DFT results

Compound & Symmetry & Case & Functional & Result & experiment \\
\hline
TaTi$_{5}$Pt$_{2}$ & P$\bar{4}$m2, tetragonal & - & PET-OMat-S (machine-learned potential) & shear modulus (Hill average) 74.25 GPa; Young's modulus (Hill average) 193.9 GPa; elastic constant C11 290.7 GPa; elastic constant C12 101.7 GPa; elastic constant C13 105.4 GPa; elastic constant C33 290.5 GPa & - \\
SrHfTeO$_{6}$ & P312, trigonal & on the lattice of SrPtTeO6 & N12 & shear modulus (Hill average) 45.35 GPa; Young's modulus (Hill average) 120.0 GPa; elastic constant C11 236.5 GPa; elastic constant C12 132.1 GPa; elastic constant C13 66.39 GPa & - \\
Ag$_{3}$BrI$_{2}$ & Imm2, orthorhombic & - & PET-OMAD-S (machine-learned potential) & shear modulus (Hill average) 4.26 GPa; Young's modulus (Hill average) 12.23 GPa; Poisson's ratio (Hill average) 0.437; longitudinal speed of sound in a polycrystal 2.589 km/s; transverse speed of sound in a polycrystal 0.867 km/s; elastic Debye temperature 92.37 K & - \\
SrTiH$_{4}$ & R$\bar{3}$m, rhombohedral & - & PET-MAD-S 1.6 (machine-learned potential) & shear modulus (Hill average) 44.62 GPa; Young's modulus (Hill average) 109.2 GPa; elastic constant C11 110.3 GPa; elastic constant C12 35.00 GPa; elastic constant C13 39.01 GPa; elastic constant C33 152.0 GPa & - \\
Cd$_{2}$SiGeP$_{3}$Bi & P1, triclinic & - & PET-MAD-S 1.6+D3(BJ) (machine-learned potential) & shear modulus (Hill average) 28.54 GPa; Young's modulus (Hill average) 74.59 GPa; Poisson's ratio (Hill average) 0.307; longitudinal speed of sound in a polycrystal 4.338 km/s; transverse speed of sound in a polycrystal 2.290 km/s; elastic Debye temperature 264.5 K & - \\
YSn$_{3}$ & Cmcm, orthorhombic & at 2 GPa & PET-OMat-S (machine-learned potential) & shear modulus (Hill average) 30.04 GPa; Young's modulus (Hill average) 78.04 GPa; Poisson's ratio (Hill average) 0.299; longitudinal speed of sound in a polycrystal 3.855 km/s; transverse speed of sound in a polycrystal 2.065 km/s; elastic Debye temperature 231.1 K & YSn3 (Pm-3m) at ambient pressure: Debye temperature = 210 K (calorimetric) \\
LiNaSO4 & I-4 & - & DFT-PBEsol & shear modulus (Hill average) 13.47 GPa; Young's modulus (Hill average) 36.21 GPa; elastic constant C11 59.81 GPa; elastic constant C12 27.72 GPa; elastic constant C13 31.95 GPa & - \\
MgCu$_{5}$S$_{5}$Se & P3m1, trigonal & - & SevenNet-l3i5 (machine-learned potential) & shear modulus (Hill average) 16.84 GPa; Young's modulus (Hill average) 47.29 GPa; elastic constant C11 109.0 GPa; elastic constant C12 70.77 GPa; elastic constant C13 64.58 GPa; elastic constant C33 122.4 GPa & - \\
Mg$_{4}$Be$_{3}$S$_{6}$Se & R3m, rhombohedral & - & SevenNet-0 (machine-learned potential) & shear modulus (Hill average) 22.43 GPa; Young's modulus (Hill average) 60.04 GPa; elastic constant C11 91.82 GPa; elastic constant C12 47.31 GPa; elastic constant C13 38.79 GPa; elastic constant C33 127.7 GPa & - \\
Cr2MoNb2N5 & P1 & - & PET-OMat-S (machine-learned potential) & shear modulus (Hill average) 101.9 GPa; Young's modulus (Hill average) 266.1 GPa; Poisson's ratio (Hill average) 0.306; longitudinal speed of sound in a polycrystal 6.914 km/s; transverse speed of sound in a polycrystal 3.655 km/s; elastic Debye temperature 566.1 K & - \\
Nb & Im-3m & - & GFN1-xTB (tight binding) & shear modulus (Hill average) 35.92 GPa; Young's modulus (Hill average) 96.13 GPa; elastic constant C11 140.7 GPa; elastic constant C12 78.10 GPa; elastic constant C44 39.37 GPa; Poisson's ratio (Hill average) 0.338 & shear modulus = 37.5 GPa (bcc), Young's modulus = 103 GPa, C11 = 247 GPa (single crystal, 300 K), C12 = 134 GPa (cubic, single crystal, 298 K), C44 = 28.7 GPa (bcc, single crystal, adiabatic), Poisson's ratio = 0.4 (bcc, 298 K) \\
CaRuFeP$_{2}$ & I$\bar{4}$m2, tetragonal & - & MACE-MPA-0 (machine-learned potential) & shear modulus (Hill average) 63.92 GPa; Young's modulus (Hill average) 152.9 GPa; elastic constant C11 209.3 GPa; elastic constant C12 59.51 GPa; elastic constant C13 45.57 GPa; elastic constant C33 94.30 GPa & - \\